| Formula | Symmetry | Case | Functional | Result | observed |
|---|---|---|---|---|---|
| Ga2Al3P5 | Cm | on the lattice of Ga2Al3As5 | DFT-LDA | theoretical smallest direct gap 1.539 eV | - |
| rhombohedral magnesium aluminum selenide MgAl₂Se₄ | #166 | in the unit cell of MgAl₂S₄ | DD-RSH-CAM | theoretical smallest direct gap 3.087 eV | - |
| In2Al2P3As | R3m | on the lattice of In2Ga2P3As | TM | theoretical smallest direct gap 1.115 eV | - |
| orthorhombic Ga₂SeTe₂ | #44 | - | DFT-LDA | theoretical smallest direct gap 0.893 eV | Ga2SeTe2 (defect zincblende, vacancies without long-range order, F-43m): band gap = 1.27 eV (optical transmission and reflectance) |
| tetragonal aluminum antimonide AlSb | #136 | -1.5% [110] uniaxial strain | HSE06 hybrid DFT | theoretical smallest direct gap 1.388 eV; E_strain 1.197 meV/atom; uniaxial stress (tension positive) -0.803 GPa | unstrained AlSb (phase not stated): smallest direct gap = 2.38 eV (25 K) |
| monoclinic Ga₃GeCN₃ | #6 | pressure: 3 GPa | HSE12 | theoretical smallest direct gap 3.761 eV | - |
| monoclinic SrH₂SnO₂BrCl | #8 | - | rMGGAC | theoretical smallest direct gap 3.250 eV | - |
| NaRhO2 | Fd-3m | - | HSE06 hybrid DFT | theoretical smallest direct gap 3.345 eV | NaRhO2 (R-3m): band gap = 1.8 eV (298 K, UV-vis diffuse reflectance) |
| In4Al3P6Sb | Cm | +3% shear strain between [001] and [010] | DD-RSH-CAM | theoretical smallest direct gap 1.760 eV | - |
| chalcopyrite-type CuPN₂ | - | -3.6% [001] uniaxial strain | HISS | theoretical smallest direct gap 4.411 eV | - |
| Ba2Sr2AsSbCl2 | P2/m | - | r2SCAN meta-GGA | theoretical smallest direct gap 1.166 eV | - |
| rhombohedral gallium lead bromide Ga₂PbBr₆ | #146 | -4.5% (0001) biaxial strain | HSE06+D3 | theoretical smallest direct gap 3.691 eV; E_strain 11.54 meV/atom; average in-plane stress (σ_xx + σ_yy)/2 (tensile > 0) -1.230 GPa | - |
| MgCu2SnTe4 | I-4 | - | HISS | theoretical smallest direct gap 1.067 eV | - |
| monoclinic SrAsH | #11 | under biaxial strain of +1.6% in the (010) plane, other dimensions fixed | LAK | theoretical smallest direct gap 1.331 eV | - |
| LiBaSb | P63/mmc | - | HSE06 hybrid DFT | theoretical smallest direct gap 1.466 eV | - |
| CsRbTe | P42/mmc | - | RS-DDH | theoretical smallest direct gap 3.510 eV | - |
| Fr2LiScBr2Cl4 | I4/mmm | - | r2SCAN+SOC | theoretical smallest direct gap 3.731 eV | - |
| Al3As2Sb | Imm2 | +3% biaxial strain in the (010) plane | M08-HX | theoretical smallest direct gap 3.850 eV | - |
| monoclinic potassium sodium zinc oxide KNaZnO₂ | #15 | - | HSE06 hybrid DFT | theoretical smallest direct gap 3.396 eV | - |
| tetragonal sodium zinc arsenide NaZnAs | #129 | - | LDA+SOC | theoretical smallest direct gap 0.209 eV | - |
| rhombohedral strontium lead telluride SrPbTe₂ | #166 | - | r2SCAN meta-GGA | theoretical smallest direct gap 1.969 eV | - |
| rhombohedral lithium zinc nitride Li₄ZnN₂ | #166 | - | B1WC | theoretical smallest direct gap 3.111 eV | - |
| monoclinic potassium lanthanum titanium oxide KLaTi₂O₆ | #12 | -1% [010] uniaxial strain | HSE06 hybrid DFT | theoretical smallest direct gap 5.140 eV | - |
| tetragonal scandium gallium aluminum nitride ScGaAl₂N₄ | #111 | - | DD-PBE0 | theoretical smallest direct gap 4.778 eV | - |